Computed values

Calculations on AuPt in P4/mmm with EAM (force field) yield a bulk modulus B0 of 197 GPa.
With PBE+D2, we obtain for Sc3S2N in Immm (remark: doubtful: it includes the strain energy of another functional's geometry) a formation energy of -1.88 eV/atom.
Calculations on ordered Si0.5Ge2.5N4 in Cc with PBEsol yield a Voigt–Reuss–Hill shear modulus of 96.02 GPa and a Hill-averaged Young's modulus of 244.9 GPa.
Calculations on the (11-20) surface of Hg5S3Te2 in R3m (4.4 Å film) with r2SCAN yield a CBM depth below vacuum of 3.82 eV.
Calculations on a sheet of ZrS2 (under +1% of biaxial strain in its plane) with PBE yield a CBM depth below vacuum of 5.23 eV.
With PBE0@PBE, we obtain for substitutional Mg on the Cd site in ordered Zn0.75Cd0.25Se in P-43m (1 in 4) a computed widest DOS gap near the Fermi level EF of 2.647 eV and a computed HOMO-LUMO energy gap ΔEHL of 2.647 eV. Measurements on Zn0.75Cd0.25Se (alloy, F-43m) find a band gap of 2.46 eV (film, 15 K, photoluminescence).
Calculations on the ordered Mg0.6Zn0.4O (110) surface in I4/mmm (6.4 Å film) with r2SCAN yield an ionization potential of 5.24 eV.
With PBE, we obtain for a neutral Ga vacancy defect in GaBP2 in R3m (under +1% of biaxial strain in the (0001) plane ({111} on the underlying cubic axes), 28-atom cell, from the pure elements) an energy of formation of 2.48 eV.
With revPBE, we obtain for NbAlMg2O6 in R3 (remark: doubtful: it includes the strain energy of another functional's geometry) a formation energy of -2.63 eV/atom.
Calculations on ordered In0.5Ga0.5As0.5Sb0.5 in P3m1 with PBE yield a density of electronic states g(E) within roughly 0.4 eV on either side of the Fermi level of 0.123 states/eV per atom.
Calculations on a 2D sheet of Bi3Sb5S6Se6 with LDA yield a computed band gap of 0.65 eV.
With PBE+D3(BJ), we obtain for the ordered Ge0.5Si0.5O2 (100) surface in Pmn21 (8.3 Å film) a computed band gap of 1.18 eV.
Calculations on the ordered Cd0.5Zn0.5Te (11-20) surface in R3m (4.5 Å film) with PBE+D3(BJ) yield an ionization potential of 5.32 eV.
With rSCAN, we obtain for substitutional Pb on the Bi site in BiRh2 in Fm-3m (1 in 8) a density of electronic states g(E) within roughly 0.4 eV on either side of the Fermi level of 0.533 states/eV per atom.
With PET-OMAD-S (machine-learned potential), we obtain for SrPb3 in Pm-3m a volume of 30.2 Å3/atom. When SrPb3 (P4/mmm) is measured, the volume is 30.84 Å³/atom (diffraction).
With PBEsol, we obtain for S substituting for As (6-fold site) in Ga6PAs3Sb2 in Cm (8.33% S) a density of electronic states g(E) within roughly 0.4 eV on either side of the Fermi level of 0.317 states/eV per atom.